| crystal | space group | case | functional | remark | result | lab value |
|---|---|---|---|---|---|---|
| Pd4CuGa | C2/m | - | PET-OMAD-S (machine-learned potential) | without LO-TO splitting | maximum zone-center phonon frequency (no LO-TO splitting) 236 cm^-1 | - |
| cobalt sulfide (CoS) | #87 | - | r2SCAN | - | volume per atom 13.7 Å^3/atom | CoS (P63/mmc): volume = 12.66 Å³/atom (diffraction) |
| HfTiBr6 | Fm-3m | - | PBEsol | not the ground state | net magnetization 0.25 μ_B/atom | - |
| rubidium sodium manganese hydride (Rb₂NaMnH₆) | #164 | - | HSE06 | doubtful: it includes the strain energy of another functional's geometry | ΔHf -0.13 eV per atom | - |
| Cu₃NbSe₃Te | #160 | - | HSE06 | - | calculated lowest direct band-gap energy E_dir 2.609 eV; 50th-percentile optical transition energy 5.196 eV | - |
| silver tin telluride (Ag₂Sn₂Te₃) | #14 | - | optB88-vdW | - | electronic DOS in a window of about ±0.4 eV centered on the Fermi energy 0.263 states/eV per atom | - |
| intermetallic W₅CoRu₅Pt | #44 | - | r2SCAN | - | theoretical density 16.19 g/cm3; avg. NN distance rNN 2.670 Å; length of lattice vector a 3.890 Å; unit cell dimension b 11.73 Å; c-axis lattice parameter 7.542 Å; d_avg (W site to first-shell neighbours) 2.730 Å | - |
| Ti3Sn | Cmcm | - | AM05 | - | electronic DOS in a window of about ±0.2 eV centered on the Fermi energy 0.950 states/eV per atom | - |
| nickel aluminum silicide (Ni₉Al₂Si) | #123 | - | MACE-MPA-0 (machine-learned potential) | - | volume per atom 11.1 Å^3/atom | - |
| NbW₃S₅Te₃ | #156 | biaxially strained by -1.5% in the (0001) plane | r2SCAN+D3(BJ) | - | electronic DOS in a window of about ±0.4 eV centered on the Fermi energy 0.304 states/eV per atom; energy relative to the unstrained structure 6.749 meV/atom; direction-averaged in-plane stress σip (positive for tension) -3.298 GPa | - |
| C14H18Br2At2N2 | P-1 | - | PBEsol | - | calculated Eg 2.41 eV | - |
| cadmium zirconium fluoride (CdZrF₆) | #148 | - | mBEEF | - | ΔHf -3.43 eV per atom | - |